Calculated properties

Q: What does LDA give for Ga4N3As [P3m1]?
A: The a-axis lattice constant is 3.306 Å, the unit-cell edge length c is 11.30 Å, the ρ_calc is 6.142 g/cm³, the mean nearest-neighbour (NN) spacing is 1.994 Å, the shortest As–neighbor distance in the first coordination shell is 2.310 Å and the longest As bond length in the first coordination shell is 2.466 Å.

Q: What does PBE give for PbCd2S2Se [P3m1]?
A: The a-axis lattice constant is 4.330 Å, the unit-cell edge length c is 11.28 Å, the ρ_calc is 5.214 g/cm³ and the mean nearest-neighbour (NN) spacing is 2.649 Å.

Q: What does PBEsol give for Si5C4Ge [P3m1]?
A: The a-axis lattice constant is 3.051 Å, the unit-cell edge length c is 14.85 Å, the ρ_calc is 3.621 g/cm³ and the mean nearest-neighbour (NN) spacing is 1.938 Å.

Task: estimate the r²SCAN result for delta-AuSn [P6_3/mmc].
Answer: a-axis lattice constant 4.359 Å, unit-cell edge length c 5.600 Å, ρ_calc 11.38 g/cm³, mean nearest-neighbour (NN) spacing 2.840 Å, shortest Au–neighbor distance in the first coordination shell 2.800 Å and longest Au bond length in the first coordination shell 2.880 Å
Experimentally, it has a = 4.322, c = 5.523 Å (hP4) and a density of 11700 kg/m³ (δ).

Q: What does LDA give for PbSnSeTe [P4/mmm] (at 2 gigapascals)?
A: The a-axis lattice constant is 4.304 Å, the unit-cell edge length c is 6.058 Å, the ρ_calc is 7.880 g/cm³, the mean nearest-neighbour (NN) spacing is 3.029 Å, the shortest Te–neighbor distance in the first coordination shell is 3.029 Å and the longest Te bond length in the first coordination shell is 3.043 Å.

Q: What does PBE give for Co3Ni5B4 [Amm2] (at 8 gigapascals)?
A: The a-axis lattice constant is 4.187 Å, the unit cell dimension b is 6.969 Å, the unit-cell edge length c is 6.975 Å, the ρ_calc is 8.380 g/cm³, the mean nearest-neighbour (NN) spacing is 2.058 Å and the shortest Ni–neighbor distance in the first coordination shell is 2.096 Å.

Task: estimate the PBE result for CrTiZrN3 [Imm2] (-0.5% biaxial strain parallel to (001)).
Answer: a-axis lattice constant 3.059 Å, unit cell dimension b 4.374 Å, unit-cell edge length c 9.191 Å, ρ_calc 6.295 g/cm³, mean nearest-neighbour (NN) spacing 2.107 Å and shortest Cr–neighbor distance in the first coordination shell 2.068 Å

Task: estimate the PBEsol result for Y2NAs [P3m1].
Answer: a-axis lattice constant 4.022 Å, unit-cell edge length c 6.853 Å, ρ_calc 4.613 g/cm³ and mean nearest-neighbour (NN) spacing 2.381 Å

Task: estimate the PBEsol result for KLaCrO3 [C2] (+1.6% biaxial strain in the (001) plane).
Answer: a-axis lattice constant 5.352 Å, unit cell dimension b 12.44 Å, unit-cell edge length c 3.597 Å, ρ_calc 5.206 g/cm³, mean nearest-neighbour (NN) spacing 2.107 Å and shortest Cr–neighbor distance in the first coordination shell 1.929 Å

Task: estimate the PBE result for Ta3Nb4Ru7 [P4mm] (+2.25% biaxial strain in the (001) plane).
Answer: a-axis lattice constant 3.129 Å, unit-cell edge length c 23.34 Å, ρ_calc 11.79 g/cm³, mean nearest-neighbour (NN) spacing 2.726 Å, shortest Ru–neighbor distance in the first coordination shell 2.664 Å and longest Ru bond length in the first coordination shell 3.157 Å

Task: estimate the PBE result for IrPt3GeSi3 [Pm].
Answer: a-axis lattice constant 5.612 Å, unit cell dimension b 3.633 Å, unit-cell edge length c 6.065 Å, ρ_calc 12.55 g/cm³, mean nearest-neighbour (NN) spacing 2.433 Å and angle β between the conventional lattice vectors a and c 90.42 deg

Q: What does PBEsol give for InGa2Al2Sb5 [Imm2] (at 6 gigapascals)?
A: The a-axis lattice constant is 4.259 Å, the unit cell dimension b is 4.265 Å, the unit-cell edge length c is 30.06 Å, the ρ_calc is 5.576 g/cm³, the mean nearest-neighbour (NN) spacing is 2.593 Å and the shortest Al–neighbor distance in the first coordination shell is 2.584 Å.

Q: What does PBEsol give for HfPb5C3Ge3 [P3m1] (at 4 gigapascals)?
A: The a-axis lattice constant is 3.485 Å, the unit-cell edge length c is 23.96 Å, the ρ_calc is 9.675 g/cm³, the mean nearest-neighbour (NN) spacing is 2.436 Å, the shortest Pb–neighbor distance in the first coordination shell is 2.196 Å and the longest Pb bond length in the first coordination shell is 2.952 Å.

Task: estimate the PBE result for magnesium germanium nitride [P3m1].
Answer: a-axis lattice constant 3.243 Å, unit-cell edge length c 5.405 Å, ρ_calc 4.213 g/cm³ and mean nearest-neighbour (NN) spacing 1.892 Å
Measurements on MgGeN2 (Pna21) find a density of 4.41 g/cm³ (X-ray density, X-ray powder diffraction).

Task: estimate the r²SCAN result for HfSn3O8 [Cmmm] (at 3 gigapascals).
Answer: a-axis lattice constant 7.207 Å, unit cell dimension b 10.10 Å, unit-cell edge length c 3.536 Å, ρ_calc 8.551 g/cm³, mean nearest-neighbour (NN) spacing 2.175 Å and shortest Hf–neighbor distance in the first coordination shell 2.170 Å

Q: What does PBEsol give for MnNiAsBr [P3m1] (at 16 gigapascals)?
A: The a-axis lattice constant is 3.342 Å, the unit-cell edge length c is 5.889 Å, the ρ_calc is 7.828 g/cm³, the mean nearest-neighbour (NN) spacing is 2.368 Å, the shortest Ni–neighbor distance in the first coordination shell is 2.288 Å and the longest Ni bond length in the first coordination shell is 2.589 Å.

Task: estimate the PBEsol result for ScInAlGaN4 [Imma] (-1.6% biaxial strain parallel to (010)).
Answer: a-axis lattice constant 6.039 Å, unit cell dimension b 6.284 Å, unit-cell edge length c 8.539 Å, ρ_calc 6.406 g/cm³, mean nearest-neighbour (NN) spacing 2.100 Å and shortest In–neighbor distance in the first coordination shell 2.217 Å

Q: What does PBE give for zinc-blende ZnS [F-43m]?
A: The a-axis lattice constant is 5.443 Å, the ρ_calc is 4.014 g/cm³ and the mean nearest-neighbour (NN) spacing is 2.357 Å.
As measured, it has a = 5.41 Å (quoted from Landolt-Börnstein) and a density of 4.09 g/cm³ (β, 300 K).

Task: estimate the PBE+D3(BJ) result for LiZr4N4Cl4 [R-3m] (+0.75% biaxial strain in the (0001) plane).
Answer: a-axis lattice constant 3.664 Å, unit-cell edge length c 55.85 Å, ρ_calc 4.370 g/cm³, mean nearest-neighbour (NN) spacing 2.302 Å, shortest Zr–neighbor distance in the first coordination shell 2.058 Å and longest Zr bond length in the first coordination shell 2.216 Å

Task: estimate the PBE result for BiIn3O6 [R3] (+1% uniaxial deformation along [11-20]).
Answer: a-axis lattice constant 5.712 Å, unit-cell edge length c 14.94 Å, ρ_calc 7.611 g/cm³, mean nearest-neighbour (NN) spacing 2.188 Å, shortest In–neighbor distance in the first coordination shell 2.148 Å and longest In bond length in the first coordination shell 2.318 Å

Q: What does PBE give for Ni9Al3C [P4/mmm] (at 9 gigapascals)?
A: The a-axis lattice constant is 3.659 Å, the unit-cell edge length c is 10.35 Å, the ρ_calc is 7.447 g/cm³, the mean nearest-neighbour (NN) spacing is 2.210 Å, the shortest Al–neighbor distance in the first coordination shell is 2.440 Å and the longest Al bond length in the first coordination shell is 2.640 Å.

Q: What does PBE+D3(BJ) give for AlTaS4 [P-6m2]?
A: The a-axis lattice constant is 3.365 Å, the unit-cell edge length c is 21.79 Å, the ρ_calc is 5.224 g/cm³ and the mean nearest-neighbour (NN) spacing is 2.434 Å.

Q: What does PBE give for Fe2Co4InAl [R-3m]?
A: The a-axis lattice constant is 4.116 Å, the unit-cell edge length c is 20.38 Å, the ρ_calc is 8.149 g/cm³ and the mean nearest-neighbour (NN) spacing is 2.439 Å.

Task: estimate the PBEsol result for dicopper selenide [Pn-3m].
Answer: a-axis lattice constant 5.148 Å, ρ_calc 5.015 g/cm³, mean nearest-neighbour (NN) spacing 2.229 Å, shortest Se–neighbor distance in the first coordination shell 2.229 Å and longest Se bond length in the first coordination shell 2.229 Å
When Cu2Se (berzelianite, Fm-3m) is measured, the density is 6.835 g/cm³ (X-ray).

Task: estimate the PBE result for Fe7Co [Cmmm].
Answer: a-axis lattice constant 2.840 Å, unit cell dimension b 4.027 Å, unit-cell edge length c 16.09 Å, ρ_calc 8.122 g/cm³, mean nearest-neighbour (NN) spacing 2.456 Å and shortest Co–neighbor distance in the first coordination shell 2.453 Å

Q: What does PBE give for GdInN2 [R-3m] (+1% biaxial strain in the (0001) plane)?
A: The a-axis lattice constant is 3.518 Å, the unit-cell edge length c is 16.16 Å, the ρ_calc is 8.632 g/cm³, the mean nearest-neighbour (NN) spacing is 2.433 Å, the shortest N–neighbor distance in the first coordination shell is 2.429 Å and the longest N bond length in the first coordination shell is 2.445 Å.

Task: estimate the PBE result for Pb2SeTe [R-3m] (-1% biaxial strain parallel to (0001)).
Answer: a-axis lattice constant 4.465 Å, unit-cell edge length c 22.32 Å, ρ_calc 8.026 g/cm³, mean nearest-neighbour (NN) spacing 3.146 Å, shortest Se–neighbor distance in the first coordination shell 3.112 Å and longest Se bond length in the first coordination shell 3.112 Å

Q: What does PBEsol give for TiSiC2 [P3m1] (+1.6% biaxial strain in the (11-20) plane)?
A: The a-axis lattice constant is 3.276 Å, the unit-cell edge length c is 5.134 Å, the ρ_calc is 3.528 g/cm³, the mean nearest-neighbour (NN) spacing is 1.925 Å, the shortest C–neighbor distance in the first coordination shell is 1.894 Å and the longest C bond length in the first coordination shell is 2.125 Å.

Task: estimate the PBE result for germanium disulphide [I-42d].
Answer: a-axis lattice constant 5.786 Å, unit-cell edge length c 9.095 Å, ρ_calc 2.983 g/cm³, mean nearest-neighbour (NN) spacing 2.250 Å, shortest Ge–neighbor distance in the first coordination shell 2.250 Å and longest Ge bond length in the first coordination shell 2.250 Å
When it is measured, a = 5.48, c = 9.14 Å (II). When GeS2 (orthorhombic, Fdd2) is measured, the density is 2.94 g/cm³ (287 K).

Task: estimate the r²SCAN result for BaAl4 [I4/mmm] (+1.5% uniaxial deformation along [001]).
Answer: a-axis lattice constant 4.541 Å, unit-cell edge length c 11.50 Å, ρ_calc 3.434 g/cm³, mean nearest-neighbour (NN) spacing 2.876 Å, shortest Ba–neighbor distance in the first coordination shell 3.492 Å and longest Ba bond length in the first coordination shell 3.664 Å
In experiments on unstrained BaAl4 (tetragonal, I4/mmm), a = 4.539, c = 11.17 Å. In experiments on unstrained BaAl4 (I4/mmm), the density is 3.54 g/cm³ (X-ray density).

Task: estimate the PBEsol result for Ta2W3Ge5Si5 [Cm] (-3.6% uniaxial deformation along [010]).
Answer: a-axis lattice constant 8.170 Å, unit cell dimension b 4.477 Å, unit-cell edge length c 12.29 Å, ρ_calc 11.09 g/cm³, mean nearest-neighbour (NN) spacing 2.612 Å and shortest Ta–neighbor distance in the first coordination shell 2.606 Å

Q: What does r²SCAN give for zinc-blende indium monophosphide?
A: The a-axis lattice constant is 5.905 Å, the ρ_calc is 4.703 g/cm³ and the mean nearest-neighbour (NN) spacing is 2.557 Å.
Experiment gives it a = 5.87 Å (cubic, single crystal) and a density of 4.81 g/cm³ (cubic, 300 K).